PBEsol gives Zn₃As₂O₆ [Pbam] a shear modulus of 19 GPa and an elastic modulus (E) of 50 GPa. r²SCAN predicts that HfAu3 [Pmmn] has a shear modulus of 52 GPa and an elastic modulus (E) of 143 GPa. r²SCAN predicts that ScZr₄Ir₂Cu₃Sn₅ [C2] has a shear modulus of 68 GPa and an elastic modulus (E) of 171 GPa. r²SCAN predicts that Sc₆(CN₂)₃N₄ [C2/m] has a shear modulus of 65 GPa and an elastic modulus (E) of 170 GPa. r²SCAN+rVV10 predicts that orthorhombic OsB2 [Pmmn] has a shear modulus of 182 GPa and an elastic modulus (E) of 461 GPa. Measurements on it find a Young's modulus of 410 GPa (polycrystal, nanoindentation). r²SCAN+rVV10 predicts that Cs12Cd6Te11 [Cm] has a shear modulus of 4 GPa and an elastic modulus (E) of 11 GPa. r²SCAN gives Co5Ir [R-3m] a shear modulus of 119 GPa and an elastic modulus (E) of 305 GPa. r²SCAN predicts that Lu₂UO₆ [P4₂/mnm] has a shear modulus of 68 GPa and an elastic modulus (E) of 179 GPa. LDA predicts that NiB2 [Pmmn] has a shear modulus of 75 GPa and an elastic modulus (E) of 205 GPa. r²SCAN+rVV10 predicts that NaLiTlMgSbSe₄ [P6₃mc] has a shear modulus of 20 GPa and an elastic modulus (E) of 51 GPa. r²SCAN+rVV10 predicts that TiPd₇I [P1̄] has a shear modulus of 40 GPa and an elastic modulus (E) of 104 GPa. r²SCAN gives Re₉Al₈Si₁₀ [I4mm] a shear modulus of 172 GPa and an elastic modulus (E) of 412 GPa. r²SCAN+U gives Ni₃₁MnO₃₂ [P2/m] a shear modulus of 106 GPa and an elastic modulus (E) of 273 GPa. r²SCAN predicts that RbHf₆N₈ [P2/m] has a shear modulus of 56 GPa and an elastic modulus (E) of 143 GPa. r²SCAN gives alarsite (AlAsO₄) a shear modulus of 27 GPa and an elastic modulus (E) of 64 GPa. r²SCAN gives Sr₁₉In₁₃ [P4/m] a shear modulus of 10 GPa and an elastic modulus (E) of 26 GPa.